With MACE-MPA-0 (machine-learned potential), we obtain for Bi2TiAlO6 (P4/mmm) a volume per atom of 11.8 A^3/atom.
Calculations on Ga3Al3N3As2P (#157) with PET-OMat-S (machine-learned potential) yield a volume per atom of 16.7 A^3/atom.
With PBE, we obtain for Ga3InAs4 (#8) a volume per atom of 25.1 A^3/atom.
Calculations on Cu2MgSnSe4 (copper magnesium tin selenide) (#121) with PET-OMAD-S+D3(BJ) (machine-learned potential) yield a volume per atom of 22.8 A^3/atom.
Calculations on Mg2Zn2TeSe3 (#42) with PET-OMat-S (machine-learned potential) yield a volume per atom of 26.8 A^3/atom.
Calculations on In4SbBi3 (#99) with PBE+D3(BJ) yield a volume per atom of 29.4 A^3/atom.
With PET-MAD-S 1.6 (machine-learned potential), we obtain for Pt3Cu (Pmmm) (at 5 GPa) a volume per atom of 14.2 A^3/atom.
Calculations on In2GaAs2Sb (#156) with PET-OMAD-S (machine-learned potential) yield a volume per atom of 28.5 A^3/atom.
Calculations on CoPd2NiGe4 (Pm) (at 3 GPa) with MACE-MPA-0 (machine-learned potential) yield a volume per atom of 14.6 A^3/atom.
Calculations on La2MnFeO6 (#148) (-1% uniaxial strain along [0001]) with PET-OMat-S (machine-learned potential) (remark: not the ground state) yield a volume per atom of 12.4 A^3/atom.
With PBE, we obtain for W2MoCrN4 (#8) (remark: doubtful) a volume per atom of 9.8 A^3/atom.
With WC, we obtain for Nb3Mo2CN4 (#38) (-1.5% biaxial strain in the (001) plane) a volume per atom of 10.3 A^3/atom.
Experimentally, VSe (P63/mmc) has a volume of 16.59 Å³/atom (diffraction). With PET-OMat-S (machine-learned potential), we obtain for VSe (vanadium monoselenide) (#63) (remark: doubtful: it relaxed to a cell whose proportions differ from the given one's by over 8%) a volume per atom of 17.9 A^3/atom.
With r2SCAN, we obtain for Sn3Si4C5Ge2 (#8) a volume per atom of 15.2 A^3/atom.
With r2SCAN+D3(BJ)-ATM, we obtain for Nb4CN3 (#156) (P3m1 order with 25% unlike pairs) a volume per atom of 11.0 A^3/atom.
With PBEsol, we obtain for Rh5PtB6 (#155) a volume per atom of 10.1 A^3/atom.
With PET-OMat-S (machine-learned potential), we obtain for MnFeAl2 (P4/mmm) a volume per atom of 12.3 A^3/atom.
With RPBE, we obtain for Ba2BiTaO6 (P4/mmm) a volume per atom of 17.0 A^3/atom.
With rev-vdW-DF2, we obtain for SnZnO2 (Aem2) a volume per atom of 14.6 A^3/atom.
With GFN1-xTB (tight binding), we obtain for GeSi2 (C2/m) (-1.5% uniaxial strain along [100]) a volume per atom of 22.7 A^3/atom.
With PBE, we obtain for VCr2AlO6 (#146) (+1% biaxial strain in the (0001) plane) (remark: not the ground state) a volume per atom of 9.8 A^3/atom.
With vdW-DF-C09, we obtain for LuCuSn (#186) (-1.6% biaxial strain in the (10-10) plane) a volume per atom of 19.5 A^3/atom.
Calculations on W3MoS7Se (#156) (+2% biaxial strain in the (0001) plane) with MACE-MPA-0+D3(BJ) (machine-learned potential) yield a volume per atom of 18.8 A^3/atom.
In the lab, PbSb2O6 (P-31m) at ambient pressure shows a volume of 14.54 Å³/atom (diffraction). Calculations on PbSb2O6 (lead metaantimonate) (#162) (at 6 GPa) with r2SCAN yield a volume per atom of 13.9 A^3/atom.
Calculations on ZrV2H4 (#88) (+2.4% biaxial strain in the (110) plane) with PBE yield a volume per atom of 8.6 A^3/atom.
With r2SCAN, we obtain for FeCoSi4 (#227) a volume per atom of 12.6 A^3/atom.
Calculations on Janus SnSSe (at 1.5 GPa) with LDA yield a volume per atom of 22.1 A^3/atom.
Experiment gives unstrained AuCu (P4/mmm) a volume of 14.39 Å³/atom (diffraction). Calculations on L10 AuCu (P4/mmm) (+1% biaxial strain in the (001) plane) with PET-OMat-S (machine-learned potential) (remark: doubtful: it relaxed to a cell whose proportions differ from the given one's by over 8%) yield a volume per atom of 14.9 A^3/atom.
Experiment gives Sb (Pm-3m) a volume of 31.55 Å³/atom (diffraction). Calculations on Sb (R-3m) with PBE+D3(BJ) yield a volume per atom of 28.7 A^3/atom.
With PBE, we obtain for Ti4TeS3 (#187) a volume per atom of 16.3 A^3/atom.
Calculations on Mg3CdO4 (#221) (-1% biaxial strain in the (110) plane) with PBEsol yield a volume per atom of 10.5 A^3/atom.
Calculations on TlSe-type InGaSe2 (I4/mcm) (-3% biaxial strain in the (100) plane) with r2SCAN yield a volume per atom of 25.2 A^3/atom.